| compound | space group | case | theory | remark | result | experiment |
|---|---|---|---|---|---|---|
| Ni5Ag3 | Cmmm, orthorhombic | - | PET-OMat-S (machine-learned potential) | - | frequency of the lowest Γ-point optical mode (negative values denote imaginary frequencies) 73.11 cm-1 | - |
| PdAl4Si | P4/mmm, tetragonal | - | r2SCAN+rVV10 | - | volume per atom 17.3 A^3/atom | - |
| GaAl3PAs3 | Amm2 | +1.5% biaxial strain in the (001) plane | r2SCAN meta-GGA | - | theoretical smallest valence-to-conduction band gap at the same k-point 1.417 eV | - |
| titanium orthosilicate | Cmmm, orthorhombic | at 15 gigapascals | r2SCAN meta-GGA | without LO-TO splitting | highest phonon wavenumber at q = 0 (without LO–TO splitting) 938 cm-1 | - |
| La2ZrN3 | P-3m1 | - | DFT (PBEsol) | - | volume per atom 15.4 A^3/atom | - |
| SrZn2P2 | P-3m1, trigonal | at 3 gigapascals | HSE06@PBE | - | theoretical band gap 1.47 eV | SrZn2P2 (P-3m1) at ambient pressure: band gap 1.7 eV (powder, diffuse reflectance) |
| Ti2Ru3Bi2 | R3m | - | r2SCAN+SOC | - | CBM effective mass 0.82 m₀ | - |
| Ti6Nb3NiPd2 | Cmmm, orthorhombic | - | MACE-MPA-0 (machine-learned potential) | - | ΔHf -0.28 eV per atom | - |
| Cu2Au2Ag | C2/c | -0.75% biaxial strain in the (001) plane | DFT (PBEsol) | - | average DOS within approximately ±0.2 eV of the Fermi level 0.268 states/eV per atom; elastic strain energy 1.111 meV per atom; mean biaxial stress (tension positive) -1.665 GPa | - |
| Pb4SSe2Te | P4/mmm | -0.5% biaxial strain in the (001) plane | DFT-LDA | - | elastic strain energy 0.709 meV per atom; mean biaxial stress (tension positive) -0.832 GPa | - |
| Nb2W | I4/mmm, tetragonal | - | r2SCAN meta-GGA | - | ab-plane ρ × λ 5.225 10⁻¹⁶ Ω m²; ρλ product along [001] 7.662 10⁻¹⁶ Ω m² | - |
| Y6InBiO2 | Fm-3m, cubic | uniaxial strain ∥ [110]: -0.5% | r2SCAN meta-GGA | - | volumetric mass density 6.743 g/cm³; mean nearest-neighbour (NN) spacing 2.586 Å; shortest In–neighbor distance in the first coordination shell 3.368 Å; distance from indium to the furthest atom in its first coordination sphere 3.388 Å; ⟨ε⊥⟩ 0.174 % | - |
| Zn5Se2Te3 | R3m | - | MACE-MPA-0+D3(BJ) (machine-learned potential) | - | GH 20.21 GPa; Hill-averaged Young's modulus 53.83 GPa; elastic stiffness c11 85.79 GPa; elastic stiffness c12 39.17 GPa; elastic stiffness c13 32.60 GPa; elastic stiffness c33 98.92 GPa | - |
| magnesium telluride | F-43m, cubic | ε = +2% along [001], all other strain components zero | HSE12 | - | theoretical band gap 3.40 eV | unstrained MgTe (F-43m): band gap 3.6 eV |
| Ag2InSnSb2 | R3m | - | HSE06 hybrid DFT | - | B0 59 GPa | - |
| Ba3SrTa2O9 | P-3m1, trigonal | -1% isotropic strain within the (0001) plane | HSE12s | - | theoretical smallest valence-to-conduction band gap at the same k-point 5.341 eV | - |